HSE06 predicts that monoclinic ordered WSi₀.₅Ge₁.₅ (space group No. 5) has a calculated band gap of 0.00 eV.
HSE06 predicts that tetragonal IrPd₂Zn (space group No. 139) has a calculated band gap of 0.00 eV.
r²SCAN predicts that TiAl3-type TaPd₃ (under uniaxial strain of +3.6% in the [100] direction) has a calculated band gap of 0.00 eV.
In the lab, BeO (wurtzite, P63mc) shows a band gap of 10.6 eV. LDA gives tetragonal beryllium oxide (BeO) (space group No. 87) a calculated band gap of 6.79 eV.